Formula; Space group; Method; Remark; ΔHf [eV/atom]; observed
VCrPt4; Pmmm; PBEsol; -; -0.39; -
Mg2AuGaSe4; I-42m; PBEsol; -; -0.74; -
Mg2ScNi3; P4/mmm; r2SCAN; -; -0.22; -
LaGa2Si2; P-3m1; r2SCAN; -; -0.40; -
Cs2Pb2STe2; C2/m; TPSS; -; -0.73; -
Zr3Ga; Pmmn; SCAN+rVV10; -; -0.34; -
LiPd2Sn; Fm-3m; optB86b-vdW; -; -0.64; -
AgCuTlInSe4; I-4; PBEsol; -; -0.28; -
Ti4RhCu3; P4mm; PBEsol; -; -0.26; -
ScZnGaO4; Imma; r2SCAN; -; -2.57; -
SrLaRu2Sn2; P4mm; MACE-MPA-0 (machine-learned potential); -; -0.44; -
Mg4HgZnO6; C2/m; optB86b-vdW; doubtful: it includes the strain energy of another functional's geometry; -2.21; -
Ca2RhZn3; R-3m; PET-MAD-S 1.6 (machine-learned potential); -; -0.43; -
boron phosphide (BP); P6_3/mmc; vdW-DF3-opt2; -; 0.74; BP (F-43m): formation enthalpy -115 kJ/mol (give or take 0.024, from β-rhombohedral boron and white phosphorus, at 298 K, by fluorine combustion calorimetry)
CuYSn; P63mc; HSE06; -; -0.73; -
Na2MgCl4; Cmmm; PET-OMat-S (machine-learned potential); -; -2.00; -
TaWMo2N4; Amm2; HSE06; doubtful: it includes the strain energy of another functional's geometry; -0.47; -
La3Al4Ge2; P-62m; LAK; -; -0.59; -
AgCu3In2; P3m1; r²SCAN-L; -; 0.20; -
CrNi2; P63/mmc; SevenNet-l3i5 (machine-learned potential); -; -0.04; -
Li2BiAsO6; C2; HSE06; -; -1.37; -
Ti2VGe2Si4; C222; HSE06; -; -0.47; -
Ba4N2HI; R-3m; optB88-vdW; -; -1.05; -
Hf2CB; P4/nmm; HSE06; -; -0.72; -
Al4Si4AsP3; Cm; r²SCAN+D3(BJ); -; -0.40; -
CoNi2Mn; R-3m; r²SCAN+rVV10; doubtful: it includes the strain energy of another functional's geometry; 0.03; -
Sn2SiGe3; Imm2; HSE06; -; 0.10; -
BaSrMg4Cu4; Cmmm; MS0; -; -0.05; -
MoRu; Pmmn; HSE06; doubtful: it includes the strain energy of another functional's geometry; 0.17; -
TaSi5C4Ge2; P3m1; vdW-DF-cx; doubtful: it includes the strain energy of another functional's geometry; 0.20; -
Ge5Si; P2_1; PET-OMat-S (machine-learned potential); -; 0.16; -
RbCaSbBr6; P312; PBEsol; -; -1.51; -